Computed values

[PBEsol] Na2RbTeH in P4/mmm, No. 123: bulk modulus K = 20 GPa
[r2SCAN] AuCu2AsTe4 in I-42m: formation energy per atom = -0.04 eV atom⁻¹
[N12-SX] ordered Sn0.25Ge0.75S in Pm, No. 6: computed minimum direct band gap = 1.857 eV; vs experiment: Sn0.25Ge0.75S (Pnma): smallest direct gap = 1.43 eV (nanostructure, diffuse reflectance)
[PBEsol] InPdRuMg in F-43m, No. 216: lowest Γ-point phonon frequency excluding acoustic modes (imaginary reported as negative) = 156.9 cm-1